First-principles data

According to r2SCAN+rVV10, rhombohedral CrCl3 (#148) (-1.5% strain applied along the [11-20] axis) has an atomic volume of 21.9 A^3/atom. Measurements on unstrained CrCl3 (P3212) find a volume of 22.60 Å³/atom (diffraction). At the PBEsol level, bcc La (P = 2 GPa) shows an atomic volume of 32.8 A^3/atom. In the lab, La (Fm-3m) at ambient pressure shows a volume of 37.30 Å³/atom (diffraction). At the PBEsol level, TaSnS4 (#65) (P = 3 GPa) shows an atomic volume of 21.0 A^3/atom. At the PBE+D3(BJ) level, HfVSSe3 (#156) shows an atomic volume of 21.0 A^3/atom. According to MACE-MPA-0 (machine-learned potential), BaPbZr2O6 (#25) (-1.5% strain applied along the [001] axis) has an atomic volume of 15.2 A^3/atom. According to GFN1-xTB (tight binding), In3P2As (#44) (+1.5% strain applied along the [100] axis) has an atomic volume of 27.1 A^3/atom. At the MACE-MPA-0 (machine-learned potential) level, Ag2CuSn (#6) shows an atomic volume of 17.8 A^3/atom. At the PBE level, Y2HfGeO7 (#8) (P = 7.5 GPa) shows an atomic volume of 12.1 A^3/atom. According to PBE, CsMn2P2 (#139) ((110)-plane biaxial strain: -2.25%) has an atomic volume of 20.7 A^3/atom. When unstrained CsMn2P2 (I4/mmm) is measured, the volume is 23.87 Å³/atom (diffraction). According to PBE, Si8C7Ge (#6) (+1.2% strain applied along the [001] axis) has an atomic volume of 11.7 A^3/atom. According to vdW-DF-cx, FeB-type TiSi (Pnma) has an atomic volume of 14.7 A^3/atom. According to PBEsol, Sn2S3Se (#44) has an atomic volume of 23.9 A^3/atom.